First-principles data

With hybrid DFT (HSE06), we obtain for Lu2Te4O11 (C2/c) a computed smallest direct band-gap energy Eg,dir of 4.68 eV.
Calculations on V3SrO6 (Immm, No. 71) with hybrid DFT (HSE06) yield a computed smallest direct band-gap energy Eg,dir of 1.27 eV.
Calculations on Pt3Zr3Sb4 (I-43d, No. 220) with HSEsol yield a computed smallest direct band-gap energy Eg,dir of 1.41 eV, a calculated density of 11.00 g/cc and a signed distance to the hull of all other phases (positive above) of 23 meV/atom.
With DFT (r2SCAN), we obtain for ordered Sc0.25Al0.75N (Cm, No. 8) a computed smallest direct band-gap energy Eg,dir of 4.40 eV.
As measured, MgSiAs2 (I-42d) has a band gap of 1.83 eV. Calculations on chalcopyrite MgSiAs2 with hybrid DFT (HSE06) yield a computed smallest direct band-gap energy Eg,dir of 1.82 eV, a calculated density of 3.59 g/cc and a signed distance to the hull of all other phases (positive above) of -13 meV/atom.
Calculations on BaZn2Si2O7 (Cmcm) with hybrid DFT (HSE06) yield a computed smallest direct band-gap energy Eg,dir of 5.47 eV.
Calculations on La2Te2S (Pnma, No. 62) with r2SCAN+rVV10 yield a computed smallest direct band-gap energy Eg,dir of 0.77 eV.
With hybrid DFT (HSE06), we obtain for HfSrNaSbO6 (F-43m, No. 216) a computed smallest direct band-gap energy Eg,dir of 5.46 eV.
With hybrid DFT (HSE06), we obtain for In2ZnGeN4 (I-42m, No. 121) a computed smallest direct band-gap energy Eg,dir of 1.52 eV and a computed energy gap including spin-orbit interaction of 1.52 eV.
Calculations on ErPaO4 (P4/mmm) with DFT (r2SCAN) (remark: 4f levels left out) yield a computed smallest direct band-gap energy Eg,dir of 3.11 eV.
With hybrid DFT (HSE06), we obtain for Sm3Ga5O12 (Ia-3d) (remark: 4f levels left out) a computed smallest direct band-gap energy Eg,dir of 5.11 eV and a computed energy gap including spin-orbit interaction of 5.08 eV.
Calculations on AlGa2AsTe3 (Cc, No. 9) with hybrid DFT (HSE06) yield a computed smallest direct band-gap energy Eg,dir of 1.53 eV and a computed energy gap including spin-orbit interaction of 1.20 eV.
With hybrid DFT (HSE06), we obtain for CrBaF5 (P2_12_12_1, No. 19) a computed smallest direct band-gap energy Eg,dir of 5.87 eV and a computed energy gap including spin-orbit interaction of 5.85 eV.
Experimentally, Y2Mo3O12 (phase not stated) has an optical gap of 4.1 eV (undoped, sol-gel sample, absorbs water, optical absorption). With hybrid DFT (HSE06), we obtain for Y2Mo3O12 (Pba2) a computed smallest direct band-gap energy Eg,dir of 5.04 eV and a computed energy gap including spin-orbit interaction of 5.03 eV.
Calculations on GaNaTe2 (I-42d, No. 122) with hybrid DFT (HSE06) yield a computed smallest direct band-gap energy Eg,dir of 2.31 eV.
Experiment gives GaSb (P63mc) a band gap of 0.84 eV (nanostructure, monochromated valence EELS onset). Calculations on 2H-GaSb with hybrid DFT (HSE06) yield a computed smallest direct band-gap energy Eg,dir of 0.74 eV.